Calculations on AgGeInSe4 in I-4 with r2SCAN+rVV10 and r2SCAN yield an average ħω_LO of 20 meV. Calculations on PbSnTe2 in R-3m (T = 300 K) with r2SCAN+rVV10 yield a lattice contribution to the thermal conductivity parallel to a of 1.1 W/mK, a b-direction phonon thermal conductivity kph of 1.1 W/mK and a c-axis lattice thermal conductivity of 1.1 W/mK. In experiments on Pb0.5Sn0.5Te (alloy, Fm-3m), the thermal conductivity is 0.77 W/(m K) (295 K, less the electrons' part). With r2SCAN+rVV10, we obtain for AgP2Se6V in P1 an rms vibrational amplitude of P in the a direction at 298 K of 0.094 Å, an rms displacement of P along the b axis at 298 K of 0.094 Å, a 298 K rms displacement ⟨u_c²⟩^(1/2) of phosphorus atoms of 0.112 Å, an rms vibrational amplitude of Se in the a direction at 298 K of 0.109 Å, an rms displacement of Se along the b axis at 298 K of 0.109 Å and a 298 K rms displacement ⟨u_c²⟩^(1/2) of selenium atoms of 0.123 Å. With HSE06 + spin-orbit coupling, we obtain for Ag2KS4Sb in I-42m an electrical conductivity per relaxation time σ/τ of the undoped material at 600 K of 1e-05 ×10¹⁸ per Ω m s and an electrical conductivity per relaxation time σ/τ of the undoped material at 900 K of 0.0012 ×10¹⁸ per Ω m s.